r2SCAN meta-GGA predicts that Sc5Si2S3 [C2/m, #12] has a theoretical band gap of 0.0 eV.
HSE06 hybrid DFT predicts that Hg3S2O7 [C2/c, #15] has a theoretical band gap of 3.0 eV.
r²SCAN+rVV10 gives BaCsP [P6_3/mmc, #194] a theoretical band gap of 1.1 eV.
HSE06 hybrid DFT predicts that HfZrON2 [Ibca] has a theoretical band gap of 2.9 eV.
r2SCAN meta-GGA predicts that RuIr3O8 [Immm] has a theoretical band gap of 0.0 eV.
HSE06 hybrid DFT predicts that bismuth copper oxyselenide [P4/nmm, #129] has a theoretical band gap of 1.1 eV. In the lab, it shows a band gap of 0.8 eV (ZrSiCuAs type, indirect).
r²SCAN+rVV10 gives ZnSi3SbAs [P-3m1, #164] a theoretical band gap of 0.3 eV.
HSE06 hybrid DFT gives Ba2HgTe3 [Pnma] a theoretical band gap of 1.5 eV.
r2SCAN meta-GGA predicts that YRb2F5 [Pnma, #62] has a theoretical band gap of 7.6 eV.
HSE06 hybrid DFT gives tin dioxide [C2/m, #12] a theoretical band gap of 3.0 eV. Experiment gives SnO2 (P42/mnm) a band gap of 3.5 eV (approximate).
r2SCAN meta-GGA predicts that MgPbSi2O6 [C2/c, #15] has a theoretical band gap of 4.4 eV.
r2SCAN meta-GGA gives LiNiH3 [Pm-3m] a theoretical band gap of 0.0 eV.
DD-r²SCANH with spin-orbit coupling gives ZnInPS [R3m] a theoretical band gap of 1.9 eV.
r²SCAN+rVV10 predicts that Mg3HgPo4 [Pmn21] has a theoretical band gap of 0.9 eV.
r²SCANh predicts that AlGaCdSiAs4 [Pc, #7] has a theoretical band gap of 1.9 eV.
HSE06 hybrid DFT predicts that CoNaGeO4 [P2_1/m, #11] has a theoretical band gap of 4.5 eV.
HSE06 hybrid DFT gives SnSiF6 [R-3m, #166] a theoretical band gap of 6.4 eV.
r2SCAN meta-GGA predicts that SrRbSb [P4/nmm, #129] has a theoretical band gap of 1.7 eV.
HSE06 hybrid DFT gives ZnSi7P2 [R3m, #160] a theoretical band gap of 0.0 eV.
HSE06 hybrid DFT predicts that Mn4RbO8 [P2/m, #10] has a theoretical band gap of 2.0 eV.
HSE06 hybrid DFT predicts that ZnCdSeS [P3m1, #156] has a theoretical band gap of 2.3 eV. In the lab, Cd0.5Zn0.5S0.5Se0.5 (wurtzite, P63mc) shows a band gap of 2.45 eV (film, 300 K, optical transmission).
DD-r²SCANH with spin-orbit coupling gives Be2GeS4 [I-42m, #121] a theoretical band gap of 3.5 eV.
HSE06 hybrid DFT predicts that defect chalcopyrite manganese thiogallate has a theoretical band gap of 3.5 eV. When MnGa2S4 (I-4) is measured, the band gap is 3.75 eV (single crystal, along c, spectroscopic ellipsometry).
GW (G₀W₀@r²SCAN) gives SnAgIr2Zr2ScSb2 [Imm2, #44] (start: r²SCAN) a theoretical band gap of 1.1 eV.
HSE06 hybrid DFT gives gallium vanadate [Cmcm, #63] a theoretical band gap of 4.8 eV.
r2SCAN meta-GGA predicts that InNb6Si [Pm-3, #200] has a theoretical band gap of 0.0 eV.
HSE06 hybrid DFT gives AlCuSi2As4 [Pc, #7] a theoretical band gap of 1.4 eV.
DD-r²SCANH gives ScAlO3 [R3c] a theoretical band gap of 7.9 eV.
rev-vdW-DF2 gives SnHf2B2 [R-3m, #166] a theoretical band gap of 0.0 eV.
r2SCAN meta-GGA predicts that MoVHf [Imma, #74] has a theoretical band gap of 0.0 eV.
r2SCAN meta-GGA predicts that Cd4Nb [I4/mmm, #139] has a theoretical band gap of 0.0 eV.
an optimally tuned hybrid with spin-orbit coupling gives AlIn3F6 [R-3, #148] a theoretical band gap of 3.8 eV.